DFT results

Calculations on the (110) tetragonal Na3BrI2 surface (I4/mmm) (slab thickness = 15.7 Å) with BLYP yield a calculated Eg of 3.81 eV.
Calculations on an antimony atom occupying a silicon lattice site (Sb_{Si}) (site 2 of 2) in hexagonal HfSiC2 (P6_3mc) (1 out of 12) with hybrid DFT (HSE06) yield a calculated largest Eg near the Fermi energy of 0.944 eV, a calculated E_LUMO − E_HOMO of 0.213 eV, a total magnetization of the cell of 1 Bohr magnetons and a largest single-site spin moment (m_max) of 0.109 Bohr magnetons.
Calculations on the (010) monoclinic Ga2AlBAs4 surface (Cm) (slab thickness = 7.7 Å) with HISS (remark: doubtful: it includes the strain energy of another functional's geometry) yield a γ_surf of 0.72 J/m^2.
With DFT (PBEsol), we obtain for a chromium atom occupying a nickel lattice site (Cr_{Ni}) in monoclinic Ni2VPO7 (Cm) (1 out of 6) (remark: doubtful: two programs disagree under PBEsol) a largest single-site spin moment (m_max) of 2.398 Bohr magnetons.
Calculations on a 2D sheet of monoclinic BaSe2O5 (C2/c) (1L) with TASK yield a valence band maximum below the vacuum level of 6.50 eV.
Calculations on the (110) surface of CuInSn2 (P4/mmm) (11.3 Å film) with r2SCAN+SOC yield a DOS within ~0.2 eV of EF of 0.444 states/eV per atom.
Calculations on the (11-20) rhombohedral HgIn4P4S surface (R3m) (slab thickness = 6.2 Å) with hybrid DFT (HSE06) yield a valence band maximum below the vacuum level of 5.74 eV.
With SG4, we obtain for a (100) film of ThPd2Ge2 (about 8 Å thick, with Sn for the outermost Ge) a DOS within ~0.2 eV of EF of 0.630 states/eV per atom.
With DFT (r2SCAN), we obtain for a neutral missing tin atom (V_{Sn}) (4-fold site) in tetragonal Sr2Ir4ZnSn3 (P-4m2) (calculated in a cell of 30 atoms) a DOS within ~0.4 eV of EF of 0.487 states/eV per atom.
Calculations on orthorhombic In2AlSb3 (Pmmn) with DFT (LDA) yield a DOS within ~0.4 eV of EF of 0.351 states/eV per atom.
Calculations on Cu3Au-type PdCu3 with AM05 yield a DOS within ~0.4 eV of EF of 0.393 states/eV per atom.
Calculations on rhombohedral HgSiO3 (R-3c) with DFT (PBEsol) yield a stiffness matrix element C33 of 423.4 GPa, a stiffness matrix element C44 of 83.92 GPa, a highest Γ-point phonon frequency of the simulation cell of 753.0 1/cm, a median optical excitation energy of 8.892 eV, a Voigt-Reuss-Hill Poisson ratio ν_VRH of 0.299 and a vL (polycrystal) of 6.322 km/s.
With DFT (PBEsol), we obtain for the (010) surface of In3Ga2P2As3 (Cm) (8.2 Å film) a γ_surf of 0.61 J/m^2.
With MS1, we obtain for the (10-10) trigonal VMoP2 surface (P-3m1) (slab thickness = 5.4 Å) a DOS within ~0.2 eV of EF of 0.707 states/eV per atom.
With BEEF-vdW, we obtain for P substituting for Sb in FrNa2SbS4 (I-42m) (1 in 4) a calculated largest Eg near the Fermi energy of 2.160 eV and a calculated E_LUMO − E_HOMO of 2.160 eV.
With PET-OMat-S (machine-learned potential), we obtain for neutral phosphorus on the arsenic site (P_{As}) in monoclinic Al6NP4As (Pm) (48-atom simulation cell, with respect to the elemental phases) an energy of formation of -0.48 eV.
Calculations on tetragonal Pt2CuGa (I4/mmm) with DFT (LDA) (remark: doubtful: it includes the strain energy of another functional's geometry) yield an enthalpy of formation of -0.46 eV per atom.
With DFT (PBEsol), we obtain for a cadmium atom occupying an indium lattice site (Cd_{In}) (next to 4 As) in rhombohedral In3Ga4P3As4 (R3m) (1 out of 9) (remark: doubtful: it relaxed to a cell whose proportions differ from the given one's by over 8%) an energy of substitution of 0.57 eV.
With DD-RSH-CAM, we obtain for orthorhombic WMoS3Se (Imm2) a calculated largest Eg near the Fermi energy of 1.242 eV and a calculated E_LUMO − E_HOMO of 1.242 eV.
Calculations on neutral sulfur on the antimony site (S_{Sb}) in orthorhombic SbSBr (Pnma) (calculated in a cell of 24 atoms) with HSE06+D3(BJ) (remark: doubtful) yield a calculated largest Eg near the Fermi energy of 0.813 eV. In the lab, undoped SbSBr (Pnma) shows a band gap of 2.2 eV.
Calculations on a neutral hydrogen interstitial defect (H_{i}) in monoclinic MgZrGe2O7 (C2) (calculated in a cell of 33 atoms) with hybrid DFT (HSE06) yield a calculated largest Eg near the Fermi energy of 3.265 eV, a calculated E_LUMO − E_HOMO of 3.265 eV and a total magnetization of the cell of 1 Bohr magnetons.
With MS-PBEl, we obtain for Sb substituting for Te (site 4 of 5) in Hf2Pt2Se3Te5 (Cm) (20% Sb) a DOS within ~0.4 eV of EF of 0.261 states/eV per atom.
With hybrid DFT (HSE06), we obtain for the (100) tetragonal ScPt2Si2 surface (P4/nmm) (slab thickness = 5.8 Å) (remark: doubtful) a DOS within ~0.2 eV of EF of 0.454 states/eV per atom.
With N12, we obtain for a bismuth atom occupying a silicon lattice site (Bi_{Si}) in tetragonal ZrSiO4 (I4_1/amd) (1 out of 8) a total magnetization of the cell of 1 Bohr magnetons and a largest single-site spin moment (m_max) of 0.170 Bohr magnetons.